r²SCAN gives RuWP (Pnma) a current spin polarisation (positive for majority spin) of 0.0 %, a lowest intraband plasma frequency over all polarization directions of 2.88 eV, a largest principal plasma frequency of 3.62 eV, a resistivity–mean free path product of 14.1 10⁻¹⁶ Ω m², a product of bulk resistivity and mean free path along the most favourable axis of 11.3 10⁻¹⁶ Ω m² and a highest ρλ among the transport axes of 17.2 10⁻¹⁶ Ω m².

r2SCAN+rVV10 gives ThNa<sub>2</sub>Sb<sub>2</sub> (P-3m1) a lowest optical phonon frequency ω<sub>opt</sub>(Γ) of 94 1/cm, an ω<sub>max</sub>(Γ) with LO–TO splitting of 188 1/cm and a mean infrared-active phonon frequency of 106 1/cm.

DFT-LDA predicts that Ti<sub>2</sub>BiRbO<sub>6</sub> (Imm2) has a formation energy from the elements of -2.71 eV atom⁻¹.

self-consistent phonons (a learned potential corrected by r2SCAN, on DFT's structure as the potential relaxed it when warm) gives WCaO<sub>4</sub> (I4<sub>1</sub>/a) (temperature: 300) a minimum static SCPH frequency in the supercell at room temperature with a machine-learned potential corrected to r2SCAN of 53 1/cm, a static frequency of the softest cell-doubling mode at room temperature (SCPH, r2SCAN-corrected potential) of 53 1/cm, a static SCPH frequency of the lowest zone-center optical mode at room temperature using an r2SCAN-corrected MLIP of 86 1/cm, a degree of anharmonicity at room temperature (SCPH, machine-learned potential corrected to r2SCAN) of 0.19, a SCPH volume V at room temperature with an interatomic potential corrected to the r2SCAN level of 13.17 Å³ per atom and a SCPH lattice vibrational free energy at room temperature (r2SCAN-corrected machine-learned force field) of 40.0 meV/atom. Experimentally, WCaO4 (I41/a) has a volume of 13.02 Å³/atom (298 K, diffraction).

r2SCAN+rVV10 predicts that Au<sub>3</sub>CuS<sub>2</sub> (R-3m) has a calculated band gap E<sub>g</sub> of 2.04 eV.

r2SCAN+rVV10 predicts that Pb2SnCl6 (Pnma) has a calculated band gap E<sub>g</sub> of 3.68 eV.

r²SCAN predicts that ZrSc<sub>2</sub>Si<sub>2</sub> (P4/mbm) has a mass per unit volume of 4.11 g/cm3, a signed distance to the hull of all other phases (positive above) of 111 meV/atom, an atomisation energy per atom of 5.37 eV atom⁻¹ and a DOS at the Fermi level of 0.73 per eV per atom.

r²SCAN gives CaBa<sub>8</sub>Te<sub>3</sub>O<sub>18</sub> (P2<sub>1</sub>/c) a net spin moment of 0.00 μB/atom.

r²SCAN gives Pb<sub>5</sub>In<sub>2</sub>Zr<sub>2</sub>C (P-3m1) a cell volume per atom of 25.1 Å³ per atom.

r²SCAN gives fluorite-type LaH<sub>2</sub> (Fm-3m) a cell volume per atom of 15.2 Å³ per atom. Measurements on it find a volume of 15.17 Å³/atom (diffraction).

r²SCAN predicts that Re<sub>3</sub>Nb<sub>3</sub>Si<sub>2</sub>B (Fmmm) has a mass per unit volume of 11.95 g/cm3, a signed distance to the hull of all other phases (positive above) of 251 meV/atom, an atomisation energy per atom of 6.76 eV atom⁻¹ and a DOS at the Fermi level of 0.56 per eV per atom.

GGA-PBEsol gives GaCa<sub>2</sub>Li (Fm-3m) a formation energy from the elements of -0.28 eV atom⁻¹.

G₀W₀@r2SCAN gives NaBC<sub>4</sub>O<sub>8</sub> (I-42m) a calculated E<sub>g</sub>,dir − E<sub>g</sub> (G0W0, no excitonic effects) of 0.14 eV.

GW (G₀W₀@r2SCAN) predicts that Ca<sub>2</sub>Na<sub>2</sub>NCl<sub>3</sub> (R-3m) has a calculated band gap E<sub>g</sub> of 4.06 eV.

HSE predicts that PbTeCl<sub>4</sub> (I4/m) has a calculated band gap E<sub>g</sub> of 1.98 eV.

r²SCAN predicts that CoVB<sub>3</sub> (Cmcm) has a net spin moment of 0.00 μB/atom.

PBE, for the best-conducting or the mean polarisation gives half-Heusler SnPtMg (wavelength: 633, thickness: 10) a ħω_p of the lowest plasmon (most conductive polarisation or polarisation average) of 2.55 eV.

r2SCAN+rVV10 gives CsI<sub>3</sub>Cl<sub>2</sub> (Amm2) a net spin moment of 0.00 μB/atom.

PBEsol, Reuss's bound at 300 K gives Ir<sub>2</sub>ThSi<sub>2</sub> (I4/mmm) a PBEsol Reuss bulk modulus K<sub>R</sub> at room temperature of 198.6 GPa.

r2SCAN, of the electrons alone, at long wavelengths predicts that BeNaN (Cmce) has a refraction index of 2.007 and a Δn of 0.103.

r²SCAN predicts that KRbTeO<sub>3</sub> (P-3) has a mass per unit volume of 3.90 g/cm3, a signed distance to the hull of all other phases (positive above) of -4 meV/atom and an atomisation energy per atom of 3.69 eV atom⁻¹.

r²SCAN predicts that MnNbGe (P-62m) has an rms Fermi velocity of 2.31 10⁵ m/s and a difference in squared plasma frequency (majority spin minus minority spin) of 0.0 eV².

at 0 K, the Pockels tensor gives Ag3AsI6 (P-3) a maximum r<sub>ij</sub>^S of 0.00 pm/V, a best-direction ratio of clamped n³r to the dielectric constant along the field of 0.00 pm/V and a largest n³r at constant strain of 0.00 pm/V.

r²SCAN gives VNbO<sub>5</sub> (P4/n) a cell volume per atom of 13.2 Å³ per atom.